Computed values

monoclinic Zn₄Pb₂Se₄TeS (space group Cm, #8) was studied in r2SCAN, where its reciprocal of the direction-averaged inverse hole effective mass equals 1.034 m_e.

Within r2SCAN+D3(BJ), orthorhombic CN₆O (space group Pnma, #62) (pressure: 8 GPa) is found to have a volume of 10.0 Å^3/atom. In the lab, CN6O (Pnma) at ambient pressure shows a volume of 13.58 Å³/atom (150 K, diffraction).

Ga4NAs3 (space group Cm) was studied in optB86b-vdW (remark: doubtful: it includes the strain energy of another functional's geometry), where its enthalpy of formation equals -0.22 eV atom⁻¹.

cubic perovskite CsHgF₃ (space group Pm3̄m, #221) (biaxially strained by -3.6% in the (111) plane) was studied in r2SCAN, where its m_e* equals 0.35 m_e.

Within PBEsol, orthorhombic ZnCd₃SeTe₃ (space group Pmm2, #25) is found to have an enthalpy of formation of -0.42 eV atom⁻¹.

monoclinic AlInSe₂ (space group Cm, #8) was studied in PBEsol (remark: doubtful: it relaxed to a cell whose proportions differ from the given one's by over 8%), where its softest optical mode frequency at q = 0 (negative if unstable) equals 44.09 cm^-1.

orthorhombic Hg₄Se₃S (space group Amm2, #38) (pressure: 3 GPa) was studied in MACE-MPA-0 (machine-learned potential), where its volume equals 29.4 Å^3/atom.

Within r2SCAN+D3(BJ), hexagonal LaSF (space group P6̄m2, #187) (remark: doubtful: it includes the strain energy of another functional's geometry) is found to have an enthalpy of formation of -3.46 eV atom⁻¹.

Within PBEsol, trigonal BaAlAs₂O₈ (space group P3̄m1, #164) is found to have a C33 of 85.64 GPa, a C44 of 17.11 GPa, a Poisson's ratio ν_H in the Hill approximation of 0.326, an isotropic aggregate V_P of 5.175 km/s, a transverse elastic wave velocity in the polycrystal of 2.628 km/s and a Debye temperature from elastic wave velocities of 357.7 K.

Within optB88-vdW, SrNi2As2 (space group I4/mmm) (+1.5% biaxial strain in the (100) plane) is found to have a volume of 18.9 Å^3/atom.

orthorhombic TaAgAl (space group Imma, #74) was studied in PBEsol (remark: without LO-TO splitting), where its highest optical phonon frequency at Γ equals 478 cm^-1.

Within PBEsol, CaCdOTe (space group P63mc) is found to have a volume of 23.1 Å^3/atom.

Ag2GaBSSe3 (space group P1) (-1% biaxial strain in the (001) plane) was studied in PBEsol+D3(BJ), where its volume equals 19.7 Å^3/atom.

AgAlSeTe (space group Cc) was studied in LAK, where its calculated electronic band gap equals 1.82 eV.

Within PBEsol, orthorhombic MgZr₃N (space group Pmmm, #47) (biaxially strained by -1.2% in the (100) plane) is found to have an average DOS within approximately ±0.2 eV of the Fermi level of 0.547 states/eV per atom, an E(ε) − E(0) of 4.068 meV/atom and a mean in-plane normal stress in the tension-positive convention of -3.060 GPa.

Within LAK, Sc5GaN6 (space group P2/m) (remark: doubtful: it includes the strain energy of another functional's geometry) is found to have an enthalpy of formation of -1.75 eV atom⁻¹.